First-principles data

Mn2PtSn in F-43m; PBEsol (remark: not the ground state); net magnetization 1.0 μ_B/atom
HfV3S3Se5 in #6; r2SCAN+D3(BJ); net magnetization 0.3 μ_B/atom
MnCo2Ge in Fm-3m, at 5 GPa; HISS; net magnetization 1.9 μ_B/atom; vs experimental value: MnCo2Ge (Fm-3m) at ambient pressure: saturation moment per atom = 1.33 μB (bulk)
iron monoaluminide (FeAl) in #74; TPSS; net magnetization 1.0 μ_B/atom
NaAgFeBr4 in #10; optB88-vdW; net magnetization 0.6 μ_B/atom
TiFeIrZn in F-43m; r2SCAN+rVV10 (remark: doubtful); net magnetization 0.4 μ_B/atom
TiPt2Se4Te2 in #164, +2% strain along [11-20], no Poisson relaxation; PBEsol; net magnetization 0.0 μ_B/atom
Y3CoNi2 in P4/mmm; PBEsol+SOC; net magnetization 0.1 μ_B/atom
TiVS3Se in Cm; r2SCAN+rVV10; net magnetization 0.2 μ_B/atom
stannite-type Cu2CoSiS4; LDA (remark: not the ground state); net magnetization 0.4 μ_B/atom
L10 NiPt in P4/mmm; TPSS; net magnetization 0.5 μ_B/atom; vs experimental value: Ni0.5Pt0.5 (alloy, Fm-3m): saturation moment per atom = 0.22 μB (average moment per atom)
CrAlS3 in #36, cell parameters taken from CrAlSe3; HSE06; net magnetization 0.6 μ_B/atom
antiperovskite Co3MgC; HSE06; net magnetization 1.0 μ_B/atom
MnRhBi in F-43m; HSE03; net magnetization 1.4 μ_B/atom
TiFe4Au in F-43m; PBEsol (remark: doubtful); net magnetization 1.1 μ_B/atom
AgCr4NiS8 in #216, cell parameters taken from AgCr4NiSe8; OFR2; net magnetization 0.9 μ_B/atom
vanadium(II) selenide (VSe) in #194, -1% [0001] uniaxial strain; SCAN (remark: not the ground state); net magnetization 1.5 μ_B/atom
NiSbO2 in #20; v2-sregTM; net magnetization 0.3 μ_B/atom
RuPt3Ni2 in #156, cell parameters taken from RuCo3Ni2; rMS-RPBEl; net magnetization 0.3 μ_B/atom
C15b HfNi5; r2SCAN; net magnetization 0.2 μ_B/atom
Mg5TiAl2 in #21; SOGGA; net magnetization 0.1 μ_B/atom
FeCo2Ni5 in #10; PBEsol; net magnetization 1.1 μ_B/atom
TaVPt6 in #65, (001) plane strained biaxially by +1.6%; PBEsol; net magnetization 0.1 μ_B/atom
MnIrCoPb in #216, P = 12 GPa; PBEsol+SOC; net magnetization 1.3 μ_B/atom
Co4Ni in #71; GAM; net magnetization 1.6 μ_B/atom
MnFeTe2 in #115; HSE06; net magnetization 1.7 μ_B/atom
MnZn12 in #204; r2SCAN; net magnetization 0.3 μ_B/atom
L10 NiFe in #123; TPSS; net magnetization 1.6 μ_B/atom; vs experimental value: Fe0.5Ni0.5 (alloy, Fm-3m): saturation moment per atom = 1.65 μB (magnetisation)
PdNi2Zn in P4/mmm; HSE06; net magnetization 0.4 μ_B/atom
1T-VS2 in P-3m1, +2.4% uniaxial strain along [11-20]; r2SCAN; net magnetization 0.3 μ_B/atom
TiTaO4 in #109; OFR2; net magnetization 0.2 μ_B/atom
hexagonal FeGe in P6/mmm, -3.6% uniaxial strain along [1-100], other dimensions held; PBEsol; net magnetization 0.6 μ_B/atom; vs experimental value: unstrained FeGe (cubic B20, P213): saturation moment per atom = 0.5 μB